Cu5NiAl6 (space group P2/m, #10) by r2SCAN -> mean distance from Cu to its 8 nearest neighbours 2.554 Å
TiRh2Sn (space group I4/mmm), (100) surface, 8.2 Å film by r²SCAN+SOC -> density of states within about 0.2 eV of the Fermi level 0.768 states/eV per atom
Ni3In (space group P63/mmc, #194) by AM05 -> calculated band gap 0.00 eV [measured: band gap 0 eV (a metal, no gap)]
ordered In0.2Al0.8As0.2Sb0.6P0.2 (space group Cm, #8) by r²SCAN+D3(BJ) (remark: doubtful: it includes the strain energy of another functional's geometry) -> energy of formation -0.32 eV per atom